| formula | space group | system | theory | result | lab value |
|---|---|---|---|---|---|
| LaTc2Ga2B | P4/mmm | - | linear response in PBEsol | dimensionless e-ph coupling constant 0.32 | - |
| NaDyPb2 | P4/mmm | - | PET-OMat, quasi-harmonic to first order (on a structure that the potential relaxed and DFT didn't) | direction-averaged linear CTE at 300 K (MLIP) 34.2 10⁻⁶/K; mean Grüneisen constant at 300 K using a machine-learned force field 2.24; αa(300 K) from a machine-learned interatomic potential 58.0 10⁻⁶/K; coefficient of thermal expansion in the b direction at 300 K calculated with a machine learning interatomic potential 58.0 10⁻⁶/K; αc (300 K, MLIP) -13.3 10⁻⁶/K | - |
| K3P4F3 | P2/m | gap: HSE06, wavelength: 589, thickness: 500 | r2SCAN with independent particles and HSE06's gap | IPA optical dielectric constant 5.56 | - |
| SrAg4Sb2 | R-3m | - | r2SCAN | mass density 7.68 g/cm^3; signed distance to the hull of all other phases (positive above) 14 meV atom⁻¹; E_coh 2.99 eV/atom; density of states at the Fermi level 0.12 per eV per atom | - |
| Ba2Ag3Ge5 | Ibam | - | r2SCAN | mass density 6.93 g/cm^3; E_coh 3.54 eV/atom; density of states at the Fermi level 0.275 per eV per atom | - |
| Na2CuBi | Cmcm | - | r2SCAN | mass density 5.15 g/cm^3; signed distance to the hull of all other phases (positive above) 83 meV atom⁻¹ | - |
| hardystonite (Ca2ZnSi2O7) | - | - | r2SCAN | cell volume per atom 13 Å³ per atom | volume = 12.80 Å³/atom (diffraction) |
| Ba2Ru2B2H | P-4m2 | - | PBEsol | cell volume per atom 21 Å³ per atom | - |